When Sr2Zn6In in P-3m1 is calculated with r2SCAN, the formation energy is -0.25 eV/atom.

When orthorhombic Ba1 O10 Sm2 Ti3 in Cmcm is calculated with r2SCAN, the formation energy is -3.54 eV/atom.

We ran r2SCAN on alpha-MnBi and found that its formation energy is -0.04 eV/atom. As measured, it has a formation enthalpy of -19.61 kJ/mol (powder).

We ran r²SCAN+U on monoclinic Cr1 O12 P4 in C2/c and found that its formation energy is -2.24 eV/atom.

When tetragonal Ge1 Pd2 Pu1 Si1 in I4mm is calculated with r2SCAN, the formation energy is -0.77 eV/atom.

When orthorhombic Al1 Au1 S2 in Cmme is calculated with r²SCAN+rVV10, the formation energy is -0.71 eV/atom.

We ran r2SCAN on Sc4Ta2In3N3 in C2/c and found that its formation energy is -1.15 eV/atom.

We ran r2SCAN on tetragonal In3 Pd2 Ru1 in P4/mmm and found that its formation energy is -0.39 eV/atom.

When monoclinic F7 K3 La1 in Cm is calculated with r2SCAN, the formation energy is -3.20 eV/atom.

When monoclinic Ce1 K1 S4 V1 in P21/m is calculated with r²SCAN+rVV10, the formation energy is -1.64 eV/atom.

When tetragonal Ge1 Ni1 Zn1 in P4/nmm is calculated with r2SCAN, the formation energy is -0.16 eV/atom.

When orthorhombic Ba1 Co4 Dy1 O7 in Cmc21 is calculated with r²SCAN+U, the formation energy is -2.05 eV/atom.

We ran r²SCAN+U on RbCr2SnO8 in C2/m and found that its formation energy is -1.83 eV/atom.

We ran r2SCAN on AgPd2O3 in P-3m1 and found that its formation energy is -0.43 eV/atom.

We ran r²SCAN+U on monoclinic O9 P2 Sr2 V1 in Cc and found that its formation energy is -3.00 eV/atom.

We ran r²SCAN+U on NiNpSn2O8 in Cmmm and found that its formation energy is -2.18 eV/atom.

We ran r2SCAN on orthorhombic Ba3 Mg1 Si2 in Ibam and found that its formation energy is -0.39 eV/atom.

We ran r2SCAN on Na2GeS3 in P21/c and found that its formation energy is -1.00 eV/atom.

We ran r2SCAN on orthorhombic Ir1 O3 Rb1 in Cmcm and found that its formation energy is -1.16 eV/atom.

When tetragonal Ga1 Ta1 V2 in P4/mmm is calculated with r2SCAN, the formation energy is -0.22 eV/atom.

We ran r2SCAN on orthorhombic Cu10 Mg1 Sc1 in Pmmm and found that its formation energy is -0.07 eV/atom.

We ran r2SCAN on cubic Ca12 Sr1 Zn6 in Im-3 and found that its formation energy is -0.11 eV/atom.

We ran r2SCAN on IrB3 in P63/mmc and found that its formation energy is -0.02 eV/atom.

We ran r2SCAN on orthorhombic Nb6 Rh1 Ti1 in Cmmm and found that its formation energy is -0.14 eV/atom.

We ran r2SCAN on monoclinic O12 Sc5 Tc2 in C2/m and found that its formation energy is -3.07 eV/atom.

We ran r2SCAN on monoclinic Np1 O6 Sr2 Zn1 in C2/m and found that its formation energy is -2.93 eV/atom.

When orthorhombic Cu5 In1 Sc6 in Cmmm is calculated with r2SCAN, the formation energy is -0.30 eV/atom.

We ran r2SCAN on tetragonal Ba1 Hf1 Pt1 in P4/nmm and found that its formation energy is -0.75 eV/atom.

We ran r²SCAN+U+rVV10 on tetragonal Cl12 Fe1 Fr4 Sb1 in P4/mmm and found that its formation energy is -1.61 eV/atom.

When Cs2Co2Mo3O12 in P212121 is calculated with r²SCAN+U, the formation energy is -1.95 eV/atom.

When orthorhombic Mn1 Pt1 Zn4 in Cmmm is calculated with r2SCAN, the formation energy is -0.30 eV/atom.

We ran r²SCAN+U on monoclinic Bi2 Co1 O6 Ti1 in P21/c and found that its formation energy is -1.92 eV/atom.